We ran DFT (r2SCAN) on orthorhombic NiCrZnO₄ (Imma, No. 74) and found that its magnetic moment per atom is 0.57 μB per atom.
We ran DFT (LDA) on NiAs-type CrSb (P6₃/mmc, No. 194) (no spin) (remark: doubtful: it includes the strain energy of another functional's geometry) and found that its energy difference ΔE relative to the ferromagnetically initialised solution is 44.25 meV per Cr atom.
We ran r²SCAN+rVV10 on hexagonal ReMoS₄ (P6̄m2, No. 187) and found that its magnetic moment per atom is 0.14 μB per atom.
We ran HSE06@PBE on monoclinic Al₃GaPAs₃ (Pm, No. 6) and found that its calculated smallest valence-to-conduction band gap at the same k-point is 2.030 eV.
We ran DFT (PBEsol) on monoclinic GeSi₉C₄ (Cm, No. 8) (+1% biaxial strain in the (100) plane) and found that its calculated bandgap energy is 0.00 eV.
We ran optB88-vdW on 1T-TiTe₂ (P3̄m1, No. 164) and found that its DOS near E_F (about ±0.2 eV) is 0.464 states/eV per atom and its average Fermi velocity is 4.511 10⁵ m/s.
When tetragonal PbNa (P4/mmm, No. 123) is calculated with DFT (r2SCAN), the V/N is 27.8 Å3/atom. Experimentally, PbNa (I41/acd) has a volume of 31.04 Å³/atom (diffraction).
We ran rev-vdW-DF2 on PbGeCTe (P3m1) and found that its DOS near E_F (about ±0.2 eV) is 0.241 states/eV per atom and its average Fermi velocity is 12.14 10⁵ m/s.